DFT results

r2SCAN meta-GGA predicts that Ni3Cd (space group Pmm2, #25) (remark: doubtful) has an orbital moment of the most magnetic element of 0.050 μB. DFT-LDA gives AgCu4NiAl2 (space group Pm) (remark: doubtful: it includes the strain energy of another functional's geometry) an energy of formation of -0.2 eV/atom. MACE-MPA-0 (machine-learned potential) gives Pr2O3 (space group P-3m1, #164) (biaxial ε∥ = -1.2%, (11-20) plane) a volume of 16 Å³/atom. When unstrained Pr2O3 (P321) is measured, the volume is 15.40 Å³/atom (diffraction). rev-vdW-DF2 predicts that SiSe (space group Imma, #74) (remark: doubtful: the gap is so narrow that the bands may be crossed or inverted) has a calculated band gap of 0.1 eV. AM05 predicts that BaCaZrTiO6 (space group P4mm, #99) has a volume of 14 Å³/atom. DFT (PBEsol) predicts that Fe3CoNi8 (space group Cmmm, #65) (biaxial ε∥ = +1%, (001) plane) has a net moment of 1.3 μB/atom. DFT (PBEsol) gives ScNi2Si3 (space group I4/mmm, #139) (+2% [100] uniaxial strain) a volume of 14 Å³/atom. DFT (PBEsol) predicts that Ir2PtNi (space group P4/mmm) has a density of states within about 0.2 eV of the Fermi level of 1.234 states/eV per atom, a mean Fermi velocity of 3.672 10⁵ m/s, a shear modulus (Hill average) of 149.4 GPa, a Young's modulus (Hill average) of 388.3 GPa, an energy relative to the I-4m2 structure of 76.71 meV/atom and a Poisson's ratio (Hill average) of 0.300. B3PW91 gives hexagonal CaH2 (initialized in the P63/mmc phase) a calculated band gap of 2.0 eV. MACE-MPA-0 (machine-learned potential) gives Nb4CoPt3Ge4 (space group Pm) a volume of 16 Å³/atom. BLYP gives PtCuAl6 (space group P4/mmm, #123) (pressurized to 3 GPa) a calculated band gap of 0.0 eV. mTASK gives GeTl2S4 (space group C2/m, #12) a density of states within about 0.2 eV of the Fermi level of 0.128 states/eV per atom. HSE06 hybrid DFT predicts that Na3ScCl6 (space group R3, #146) (lattice parameters set to Na3LuCl6 values) (remark: doubtful) has a hole mass (harmonic mean over directions) of 5.408 m_e. SevenNet-0 (machine-learned potential) gives SrCd3Al2 (space group P6/mmm, #191) (lattice parameters set to SrAg3Al2 values) a shear modulus (Hill average) of 27.77 GPa, a Young's modulus (Hill average) of 75.85 GPa, an elastic constant C11 of 112.1 GPa, an elastic constant C12 of 66.12 GPa, an elastic constant C13 of 87.85 GPa and an elastic constant C33 of 183.6 GPa. r2SCAN meta-GGA predicts that Nb2O5 (space group Pnma, #62) (remark: doubtful: it includes the strain energy of another functional's geometry) has an energy of formation of -2.9 eV/atom. In the lab, Nb2O5 (high-temperature form, P2/m) shows a formation enthalpy of -454 kcal/mol (298 K). PET-OMAD-S (machine-learned potential) gives CaCu2Ga (space group R-3m, #166) a shear modulus (Hill average) of 29.32 GPa, a Young's modulus (Hill average) of 75.27 GPa, an elastic constant C11 of 153.5 GPa, an elastic constant C12 of 56.68 GPa, an elastic constant C13 of 18.96 GPa and an elastic constant C33 of 74.21 GPa. WC gives CaLa2SnO6 (space group R-3, #148) an energy of formation of -3.0 eV/atom. M06 gives C6H16O14 (space group P-1) (at 2 GPa) a calculated band gap of 7.7 eV. DFT (PBEsol) predicts that CsZnH3 (space group Pm-3m, #221) has a volume of 13 Å³/atom. WC gives Pd12AuSn3 (space group P4/mmm) a calculated band gap of 0.0 eV. PET-OMat-S (machine-learned potential) predicts that Mo7Co (space group Im-3m, #229) has a bulk modulus of 235 GPa. AM05 predicts that CsCl-type AgZn (remark: without LO-TO splitting) has a top optical phonon of 164 cm-1. PET-OMAD-S (machine-learned potential) gives BaPb2Te3 (space group P-3m1, #164) an elastic constant C44 of 34.84 GPa, a Poisson's ratio (Hill average) of 0.275, a longitudinal speed of sound in a polycrystal of 2.972 km/s, a transverse speed of sound in a polycrystal of 1.654 km/s and an elastic Debye temperature of 165.7 K. DFT (PBEsol) predicts that CdNi2Al (space group P4/mmm, #123) has a density of states within about 0.2 eV of the Fermi level of 0.539 states/eV per atom, a mean Fermi velocity of 5.261 10⁵ m/s, a shear modulus (Hill average) of 57.54 GPa, a Young's modulus (Hill average) of 152.9 GPa, an elastic constant C11 of 193.9 GPa and an elastic constant C12 of 123.4 GPa. DFT (PBEsol) predicts that Cs2PdNiH6 (space group P-3m1, #164) has a bulk modulus of 26 GPa. DFT (PBEsol) gives LiNi5 (space group P-62m, #189) a density of 7.979 g/cm³, a mean distance to the nearest neighbour of 2.432 Å, a lattice constant a of 4.247 Å, a lattice constant c of 4.001 Å and a mean distance from the Li site to its 12 nearest neighbours of 2.463 Å. r²SCAN-L gives Ir3Au5 (space group P4/mmm) a volume of 17 Å³/atom. DFT (PBEsol) predicts that Rb2MgCdF6 (space group Fm-3m, #225) (biaxial ε∥ = -1%, (001) plane) has a volume of 15 Å³/atom. DFT (PBEsol) gives CoPt7 (space group I4/mmm) (+1.6% biaxial strain in the (001) plane, other dimensions held) (remark: doubtful) an energy relative to the unstrained cell of 13.44 meV/atom. DFT (PBEsol) predicts that Y2CoMoO6 (space group R-3, #148) (remark: not the ground state) has an elastic constant C11 of 234.3 GPa, an elastic constant C12 of 216.7 GPa, an elastic constant C13 of 117.4 GPa, an elastic constant C33 of 184.7 GPa and an elastic constant C44 of 30.08 GPa. vdW-DF predicts that CaZn3O4 (space group Cm, #8) (ordered P1 structure with 46% unlike-atom pairs) has an energy of formation of -2.0 eV/atom. DFT-LDA predicts that SnTiO3 (space group Amm2, #38) (lattice parameters set to GeTiO3 values) has a hole mass (harmonic mean over directions) of 0.429 m_e.